First-principles data

Task: estimate the MACE-MPA-0 (machine-learned potential) result for a Pb-for-Al substitution in AlCuNiZr (space group F-43m, #216) (1 of 8 replaced).
Answer: energy of substitution 1.4 eV

Experiment gives Fe0.5Ni0.5 (alloy, Fm-3m) a saturation moment per atom of 1.69 μB (experimental value quoted from Swartzendruber et al.).
Q: What does r²SCAN give for L10 NiFe (space group P4/mmm, #123)?
A: The total magnetic moment per atom is 1.8 Bohr magnetons per atom.

Q: What does r2SCAN+SOC give for the (100) surface of Cs2MgBr4 (space group I4/mmm) (10.7 Å film) (remark: doubtful: it includes the strain energy of another functional's geometry)?
A: The surface energy σ is 0.2 J/m².

Q: What does MS0 give for the (010) surface of IrRh (space group Pmmn) (11.4 Å film)?
A: The work function is 5.4 eV.